With GGA-PBE, we obtain for TaTi2VO8 (tantalum titanium vanadium oxide) [No. 8] a max. atomic spin moment m_s of 1.903 Bohr magnetons.
With GGA-PBEsol, we obtain for LaFeSi (lanthanum iron silicide) [No. 129] (uniaxial [001] strain of -4.5%) (remark: without LO-TO splitting) an ω_max(Γ) of 381 cm^-1.
With GGA-PBEsol, we obtain for rhombohedral BaTiO3 [R3m] (+1.5% uniaxial strain along [0001]) an average transverse strain of -0.169 %.
Calculations on In3Ga5N8 [Pm] with r²SCAN (remark: doubtful: it includes the strain energy of another functional's geometry) yield a formation energy from the elements of -0.38 eV per atom.
With PET-MAD-S 1.6 (machine-learned potential), we obtain for SnSi5Ge6 [C2] (-2% biaxial strain in the (010) plane) an atomic volume of 22.0 A^3/atom.
With r²SCAN, we obtain for HgZn7Te8 (mercury zinc telluride) [No. 6] (under biaxial strain of -1.5% in the (010) plane) an effective mass of electrons of 0.10 mₑ.
Calculations on Sn3Si3C4Ge2 [P3m1] (-4.5% uniaxial strain along [1-100]) with rev-vdW-DF2 yield a DOS within ~0.4 eV of E_F of 0.149 states/eV per atom, an E_strain of 16.18 meV/atom and a σ (uniaxial, tension positive) of -6.780 GPa.
Calculations on PI3 [R-3] with HSE06@PBE yield a calculated E_g^dir of 2.853 eV.
Calculations on Cu2ScN2I [I-4m2] with SevenNet-l3i5 (machine-learned potential) yield a C44 of 19.57 GPa.
Calculations on InAl2P3 [P3m1] with GFN1-xTB (tight binding) yield an atomic volume of 23.1 A^3/atom.
Calculations on Y2CdZrO6 (yttrium cadmium zirconium oxide) [No. 14] with LDA yield a calculated E_g^dir of 1.950 eV.
With r²SCAN, we obtain for the Pd-Ni compound PdNi [No. 166] (constrained to the CoNi lattice) a magnetic moment per atom of 0.52 μB per atom.
With GFN1-xTB (tight binding), we obtain for Pb4SnSeTe4 [No. 44] (uniaxial [001] strain of -1.2%) an atomic volume of 28.2 A^3/atom.
Calculations on LiAg2Pb [Fm-3m] (on the lattice of LiAg2Sn) with PET-MAD-S 1.6 (machine-learned potential) yield a frequency of the lowest Γ-point optical mode (negative values denote imaginary frequencies) of 87.56 cm^-1.
Calculations on the Zn-Ag-Sn compound ZnAg2Sn [No. 225] with SevenNet-l3i5 (machine-learned potential) yield a formation energy from the elements of 0.06 eV per atom.
With EAM (force field), we obtain for the Pt-Pd compound PtPd2 [No. 164] an atomic volume of 14.7 A^3/atom.
With MACE-MPA-0 (machine-learned potential), we obtain for CaZn2PAs [No. 156] (remark: without LO-TO splitting) an ω_max(Γ) of 250 cm^-1.
Calculations on AlB5N6 [Amm2] with LDA yield an effective mass of electrons of 0.62 mₑ.
Calculations on palladium monoselenide [No. 194] with GGA-PBEsol yield a formation energy from the elements of -0.30 eV per atom.
With GGA-PBEsol, we obtain for W3Mo2Si10 (tungsten molybdenum silicide) [No. 69] a DOS within ~0.4 eV of E_F of 0.122 states/eV per atom.
With PW91, we obtain for Ge2SSe [No. 11] a calculated electronic band gap of 0.97 eV. Measurements on Ge2SSe (alloy, Pnma) find a band gap of 1.38 eV (polarised absorption and photoreflectance).
Calculations on the Sr-Co-Cd compound Sr2Co5Cd5 [No. 187] (constrained to the Sr2Pt5Cd5 lattice) with GGA-PBE yield a spin polarization near E_F of -53.24 % and a max. atomic spin moment m_s of 1.802 Bohr magnetons.
Calculations on Sn4C3Ge [No. 156] with r²SCAN+rVV10 (remark: doubtful: it includes the strain energy of another functional's geometry) yield a formation energy from the elements of 0.71 eV per atom.
Calculations on AlInO3 (aluminum indium oxide) [No. 161] (under biaxial strain of +1.6% in the (0001) plane) with GGA-PBEsol yield a calculated electronic band gap of 2.23 eV.
Calculations on magnesium wolframate [No. 63] with GGA-PBEsol yield a theoretical density of 5.683 g/cm³, an average nearest-neighbor distance ⟨d_NN⟩ of 1.828 Å, a lattice parameter a of 5.772 Å, a cell length b of 8.643 Å, a unit-cell edge length c of 6.376 Å and a W-site bond length averaged over the 4 nearest neighbours of 1.792 Å. When MgWO4 (P2/c) is measured, the density is 6.89 g/cm³.
With GGA-PBEsol, we obtain for MgZnTe2 (magnesium zinc telluride) [No. 156] an atomic volume of 30.5 A^3/atom.
Calculations on PbSnSSe [R3m] (+1.6% biaxial strain in the (0001) plane, other dimensions held) with LDA yield an E_strain of 5.477 meV/atom and a mean in-plane normal stress in the tension-positive convention of 2.057 GPa.
With r²SCAN, we obtain for La2FeScO6 (lanthanum iron scandium oxide) [No. 123] (remark: doubtful: it includes the strain energy of another functional's geometry) a formation energy from the elements of -3.13 eV per atom.
With r²SCAN, we obtain for AgAuCrO3 (silver gold chromium oxide) [No. 15] a magnetic moment per atom of 0.35 μB per atom.
With LAK, we obtain for an atomically thin sheet of BiSb5Se9 (+1.6% in-plane uniaxial strain perpendicular to the shortest lattice vector) a valence band maximum below the vacuum level of 5.54 eV.
With PET-OMat-S (machine-learned potential), we obtain for ZnAg3 [Cmmm] (on the lattice of AuAg3) a frequency of the lowest Γ-point optical mode (negative values denote imaginary frequencies) of 21.31 cm^-1.
Calculations on WMoSe4 [P-6m2] (+1% biaxial strain in the (0001) plane) with LDA yield a calculated electronic band gap of 0.73 eV. Experiment gives Mo0.5W0.5Se2 (monolayer, P63/mmc) an optical gap of 1.65 eV (monolayer, 12 K, photoluminescence).